First-principles data

Compound	Symmetry	Case	Theory	Remark	Result	measured
AgCdAlS₃	#8	-	SevenNet-0 (machine-learned potential)	-	Hill shear modulus 17.11 GPa; E_VRH 46.54 GPa; Voigt-Reuss-Hill Poisson ratio ν_VRH 0.360; polycrystalline longitudinal sound velocity 4.372 km s⁻¹; transverse acoustic velocity vT in polycrystalline form 2.046 km s⁻¹; elastic Debye temperature θD 240.2 K	-
SrAg₂SiSTe₃	#8	-	PBEsol	-	calculated bandgap 1.04 eV	-
Ga2SSe2	Imm2	-	PBEsol	doubtful	mh* (harmonic average over directions) 1.014 m₀	-
ZrTiSi₂O₈	#71	-	r²SCAN	-	calculated lowest direct bandgap 1.760 eV	-
YPdAs	Pnma	-	HSE06	doubtful: it includes the strain energy of another functional's geometry	formation enthalpy -1.45 eV/atom	-
In₅PSb₄	#160	-1.5% biaxial strain in the (0001) plane	r²SCAN	without LO-TO splitting	highest Γ-point phonon frequency 300 cm^-1	-
BaIn₂SnO₆	#146	-	PBEsol	doubtful	relative permittivity εr (electronic contribution, averaged over directions) 4.904; n∞ (orientational average) 2.215	-
Hf₂NbC₃	#164	+0.8% uniaxial strain along [0001]	r2SCAN+SOC	-	V/N 12.1 Å^3/atom	-
TiGe	#123	-	rev-vdW-DF2	-	density of states N(E) averaged over approximately EF ± 0.2 eV 0.822 states/eV per atom	-
Cs₂Y₂S₃Te	#156	-	PBEsol	-	formation enthalpy -1.77 eV/atom	-
BaCaMo₂O₈	#82	-	r²SCAN	-	formation enthalpy -2.72 eV/atom	-
Sr₂Cr₃As₂O₂	#119	-3% biaxial strain in the (001) plane, other dimensions held	HSEsol	-	net magnetic moment μ 0.34 μB/atom	-
ScPt2Ni	P4/mmm	-	optPBE-vdW	-	C12 139.3 GPa; C13 135.8 GPa; C33 254.8 GPa; C44 96.68 GPa; largest on-site spin moment 0.373 μB; Voigt-Reuss-Hill Poisson ratio ν_VRH 0.298	-
Mg₂Nb₂Ti	#139	-	mBEEF	-	density of states N(E) averaged over approximately EF ± 0.2 eV 0.884 states/eV per atom	-
NbPt2	Immm	+2% uniaxial strain along [010]	PBEsol	-	V/N 15.6 Å^3/atom	unstrained NbPt2 (Immm): volume = 15.60 Å³/atom (diffraction)
NiAuAgIn	I-4m2	-	RPA@r2SCAN	-	formation enthalpy -0.07 eV/atom	-